Simulation summary

Crystal	Space group	System	Method	Remark	Result	lab value
pyrite-type palladium diselenide	-	[110] axis strained uniaxially by -1.6%	PET-OMAD-S (machine-learned potential)	-	V/N 19.3 Å3/atom	unstrained PdSe2 (Pbca): volume 21.20 Å³/atom (diffraction)
TiTaMo	Imma	sheared by +3.6% between the [100] and [001] axes	DFT (PBEsol)	-	density of states within about 0.2 eV of the Fermi energy 0.841 states/eV per atom; strain energy per atom 3.254 meV atom⁻¹; tangential stress 1.771 GPa	-
HfZrO4	P-4m2	-	DFT (PBEsol)	-	ΔH_f -3.54 eV/atom	-
Mg2CuZnO4	P4/mmm	on the lattice of Mg2CdZnO4	HSE03	-	maximum atom-resolved spin moment 0.120 μB	-
Ni3Pd3Sb2	I-4m2	-	MACE-MPA-0 (machine-learned potential)	without LO-TO splitting	highest Γ-point phonon frequency 199 cm⁻¹	-
BiTaS2	R-3m	-	DFT (PBE)	-	crystallographic density D_x 9.214 g/cm^3; average nearest-neighbor distance ⟨d_NN⟩ 2.716 Å; unit cell dimension a 4.348 Å; length of lattice vector c 14.99 Å; mean bond length between the Bi site and its 6 nearest neighbours 3.131 Å	-
TiMn3O6	R3	-	PET-OMat-S (machine-learned potential)	-	polycrystalline shear modulus in the Voigt-Reuss-Hill approximation 62.39 GPa; VRH Young's modulus 164.4 GPa; second-order elastic constant C11 269.1 GPa; second-order elastic constant C12 126.4 GPa; second-order elastic constant C13 93.38 GPa; second-order elastic constant C33 206.2 GPa	-
MgCdSe2	R-3m	-	PET-MAD-S 1.6 (machine-learned potential)	-	V/N 21.7 Å3/atom	-
CoMnO3	R-3	[0001] axis strained uniaxially by -3%	DFT (PBEsol)	-	total magnetic moment per atom 0.00 μ_B/atom	unstrained CoMnO3 (ilmenite, R-3): saturation moment per atom 0.144 μB (extrapolated to 0 K and infinite field)
rock-salt hafnium(III) nitride	-	-	rSCAN	-	density of states within about 0.2 eV of the Fermi energy 0.289 states/eV per atom; mean carrier speed at the Fermi energy 11.37 10⁵ m/s	-
L11 NiCu	R-3m	-	DFT (PBE)	-	DOS(E_F) 0.778 states/eV per atom; mean carrier speed at the Fermi energy 3.895 10⁵ m/s	-
MgPb3	P-6m2	-	PET-OMat-S (machine-learned potential)	-	polycrystalline shear modulus in the Voigt-Reuss-Hill approximation 4.76 GPa; VRH Young's modulus 13.73 GPa; second-order elastic constant C11 51.32 GPa; second-order elastic constant C12 43.22 GPa; second-order elastic constant C13 29.51 GPa; second-order elastic constant C33 55.32 GPa	-
OsAl2	Immm	-	WC	doubtful: it includes the strain energy of another functional's geometry	ΔH_f -0.16 eV/atom	-
molybdenum mononitride	P63mc	at 10 GPa, starting from the wurtzite structure	r2SCAN meta-GGA	-	density of states within about 0.2 eV of the Fermi energy 0.602 states/eV per atom	-
MnFeCr4S8	F-43m	[110] axis strained uniaxially by -1%	SevenNet-0 (machine-learned potential)	not the ground state	V/N 17.8 Å3/atom	-
BaFe2Se4	P6322	-	DFT (PBEsol)	-	V/N 28.4 Å3/atom	-